DFT results

* CsCaCO3F (space group P-6m2): EV93 (remark: doubtful) hole effective mass m_h* harmonically averaged over directions 1.813 m0
* MgCuPdAu (space group Pmmm): HSE06 bulk modulus K 121 GPa
* monoclinic CaCd3F4Cl4 (space group Pm, no. 6): LDA (remark: doubtful: it includes the strain energy of another functional's geometry) formation energy per atom -2.2 eV/atom
* tetragonal AgCuIn2Te4 (space group I-42m, no. 121): LDA (remark: without LO-TO splitting) highest Γ-point phonon frequency 197 cm⁻¹
* wurtzite AlN (space group P63mc): LAK computed smallest direct gap 5.409 eV [experiment: band gap = 6.2 eV (2H, 300 K)]
* monoclinic GaAlO3 (space group P21/m, no. 11): r2SCANh computed energy gap 5.1 eV [experiment: GaAlO3 (alloy, R-3c): band gap = 6.45 eV (film, XPS energy-loss onset)]
* Na3H2At (space group I4/mmm), -2% biaxial strain in the (001) plane: PET-MAD-S 1.6+D3(BJ) (machine-learned potential) average volume per atom 20 Å³ per atom
* tetragonal Ti8In (space group I4/mmm, no. 139): PBEsol mean density of states in a window of roughly ±0.2 eV centred on E_F 1.223 states/eV per atom, G_Hill 48.78 GPa, Young's modulus E in the Hill approximation 128.2 GPa, elastic stiffness coefficient c11 191.6 GPa, elastic stiffness coefficient c12 60.28 GPa, elastic stiffness coefficient c13 100.1 GPa
* orthorhombic Ca3GeO (space group Imma, no. 74), biaxial ε_∥ = +0.75%, (001) plane: r2SCAN computed energy gap 0.4 eV [experiment: unstrained Ca3GeO (Imma): band gap = 0.8 eV (powder, diffuse reflectance)]
* tetragonal Ca2PdH4 (space group I4/mmm, no. 139): PBEsol elastic stiffness coefficient c13 28.77 GPa, elastic stiffness coefficient c33 102.2 GPa, elastic stiffness coefficient c44 26.21 GPa, Poisson's ratio ν_H in the Hill approximation 0.244, polycrystalline longitudinal sound velocity 5.010 km s⁻¹, shear sound speed (polycrystalline) 2.914 km s⁻¹
* tetragonal CrSn2 (space group I4/mmm, no. 139): LDA (remark: without LO-TO splitting) highest Γ-point phonon frequency 220 cm⁻¹
* tetragonal Zn2SnGeN4 (space group I-4, no. 82), uniaxially strained by -1% along [001]: LDA computed energy gap 0.8 eV
* tetragonal HfTi3Zn4 (space group I4/mmm, no. 139): HSE06 lowest optical phonon frequency at Γ (imaginary shown as negative) 41.32 cm⁻¹
* tetragonal Zr2Mg (space group I4/mmm, no. 139): r2SCAN+SOC mean density of states in a window of roughly ±0.2 eV centred on E_F 0.741 states/eV per atom, average Fermi velocity 3.271 10⁵ m/s
* orthorhombic Ti2VAlN2 (space group Imm2, no. 44): PET-OMat-S (machine-learned potential) average volume per atom 12 Å³ per atom
* monoclinic Ta3NbAsBi3 (space group Cm, no. 8): r2SCAN average volume per atom 22 Å³ per atom
* rhombohedral CuGaW2O6 (space group R3, no. 146): rVV10+U mean density of states in a window of roughly ±0.2 eV centred on E_F 0.527 states/eV per atom
* monoclinic NbNi4Ga (space group C2/m, no. 12), biaxial ε_∥ = +2%, (010) plane: PBEsol average volume per atom 12 Å³ per atom
* tetragonal Hf2TaCN2 (space group I4mm, no. 107): HSE12s+SOC mean density of states in a window of roughly ±0.2 eV centred on E_F 0.233 states/eV per atom
* rhombohedral SrPdCu2 (space group R-3m, no. 166): HSE06 average Fermi velocity 8.126 10⁵ m/s
* orthorhombic CdZn3SeTeS2 (space group Pmm2, no. 25): r2SCAN average electron effective mass 0.15 m0
* trigonal Nb4TaMo (space group P-3m1, no. 164): SG4 computed energy gap 0.0 eV
* Hg5Se4Te (space group R3m), +1.2% uniaxial strain along [0001]: r2SCAN a 4.412 Å, lattice parameter c 54.90 Å, crystallographic density D_x 7.787 g cm⁻³, avg. NN distance r_NN 2.694 Å, shortest Se nearest-neighbour distance 2.660 Å, distance from selenium to the furthest atom in its first coordination sphere 2.702 Å
* tetragonal BaN2 (space group I4/mmm, no. 139): PBEsol elastic stiffness coefficient c13 14.14 GPa, elastic stiffness coefficient c33 261.4 GPa, elastic stiffness coefficient c44 12.28 GPa, Poisson's ratio ν_H in the Hill approximation 0.319